First-principles data

According to rev-vdW-DF2, NbOCl3 (niobium oxytrichloride) (#136) (-3.6% biaxial strain in the (001) plane) has a volume of 21.1 Å³ per atom. When unstrained NbOCl3 (P42/mnm) is measured, the volume is 23.40 Å³/atom (diffraction).

According to PET-OMat-S (machine-learned potential), Pb3HgTaP4 (#215) (at 8 GPa) has a volume of 25.9 Å³ per atom.

According to optB88-vdW, demicheleite-(Cl) (bismuth sulfochloride) (+1.5% uniaxial strain along [001]) has a volume of 26.9 Å³ per atom. When unstrained BiSCl (Pnma) is measured, the volume is 25.79 Å³/atom (diffraction).

At the PET-OMat-S (machine-learned potential) level, YRu2P2 (#139) (-2% uniaxial strain along [001]) shows a volume of 15.5 Å³ per atom.

At the AM05 level, Hf2Zr3TaN6 (P3m1) (-4.5% biaxial strain in the (0001) plane) shows a volume of 10.7 Å³ per atom.

According to PET-MAD-S 1.6 (machine-learned potential), RuCuAl2 (Cmmm) (-1% biaxial strain in the (100) plane) has a volume of 12.9 Å³ per atom.

According to PBEsol, Li2PdO2 (#71) has a volume of 10.2 Å³ per atom. Experimentally, it has a volume of 10.41 Å³/atom (diffraction).

According to PBEsol, LuYAl2O6 (#155) (+1.5% biaxial strain in the (10-10) plane) (remark: doubtful: the cells may differ in a second way, such as a distortion that only some of them made, so their differences needn't come from the stated change) has a volume of 10.1 Å³ per atom.

According to rigid-ion Morse (force field), Zn2SnGeO6 (#12) (+1% uniaxial strain along [001]) has a volume of 11.6 Å³ per atom.

At the PBE+D3(BJ) level, monoclinic molybdenum ditelluride (-0.8% biaxial strain in the (001) plane) shows a volume of 24.1 Å³ per atom. As measured, unstrained MoTe2 (P63/mmc) has a volume of 24.96 Å³/atom (diffraction).

According to PBEsol, TiCo (Pm-3m) has a volume of 12.6 Å³ per atom.

At the PBEsol level, PbGeSi14 (P-42m) (-1% biaxial strain in the (100) plane) shows a volume of 20.9 Å³ per atom.

At the SevenNet-l3i5 (machine-learned potential) level, ordered GaP0.75As0.25 (#115) (-0.8% biaxial strain in the (001) plane) shows a volume of 21.3 Å³ per atom.

According to SevenNet-0 (machine-learned potential), CdZnSSe (#156) (-1.2% biaxial strain in the (0001) plane) has a volume of 24.5 Å³ per atom.

At the PET-OMAD-S (machine-learned potential) level, Pb2ZrSnO6 (#160) (at 2.5 GPa) shows a volume of 13.8 Å³ per atom.

According to PBEsol, CaSrHf2O6 (#38) has a volume of 13.2 Å³ per atom.

At the MACE-MPA-0 (machine-learned potential) level, rock-salt rubidium chloride (#225) shows a volume of 37.0 Å³ per atom. As measured, it has a volume of 35.60 Å³/atom (diffraction).

According to PBE, SnZn2O3 (P3m1) has a volume of 14.5 Å³ per atom.

According to PET-OMat-S (machine-learned potential), YMn3Nb3Ge6 (P6mm) has a volume of 16.8 Å³ per atom.

According to LAK, W (Im-3m) has a volume of 16.2 Å³ per atom. In experiments on it, the volume is 15.85 Å³/atom (298 K, diffraction).

At the PBE level, zinc-blende tin carbide (#216) shows a volume of 16.5 Å³ per atom.

According to SevenNet-l3i5 (machine-learned potential), HfNbCr2Al2C2 (#156) has a volume of 13.7 Å³ per atom.

According to GFN1-xTB (tight binding), ZnAg7 (#25) (remark: doubtful: it relaxed to a cell whose proportions differ from the given one's by over 8%) has a volume of 19.1 Å³ per atom.

At the SevenNet-0 (machine-learned potential) level, YCo5 (#191) shows a volume of 13.8 Å³ per atom. Measurements on YCo5 (P6/mmm) find a volume of 14.06 Å³/atom (diffraction).